## Gd2ScInO in P4/mmm
r2SCAN results
remark: not the ground state
volume: 21 Å3/atom

## LaLiSTe in R-3m
SevenNet-0 (machine-learned potential) results
volume: 28 Å3/atom

## KSrRhF$_{6}$ in P312, +1.5% biaxial strain parallel to (11-20)
r2SCAN results
volume: 17 Å3/atom

## lautite (CuAsS)
PBEsol results
volume: 19 Å3/atom
observed: volume 19.35 Å³/atom (298 K, diffraction)

## CaAl$_{2}$O$_{4}$ in P6$_{3}$22
r2SCAN results
volume: 13 Å3/atom
observed: CaAl2O4 (P21/c): volume 12.73 Å³/atom (diffraction)

## Sr$_{2}$CN$_{2}$F$_{2}$ in P-3m1, uniaxial [1-100] strain of +0.5%
optPBE-vdW results
volume: 17 Å3/atom

## In$_{3}$AlGa$_{3}$SbAs$_{6}$ in Cm
r2SCAN results
volume: 26 Å3/atom

## PtPdSe$_{4}$ in C2/m, +0.75% biaxial strain parallel to (100)
rVV10 results
volume: 21 Å3/atom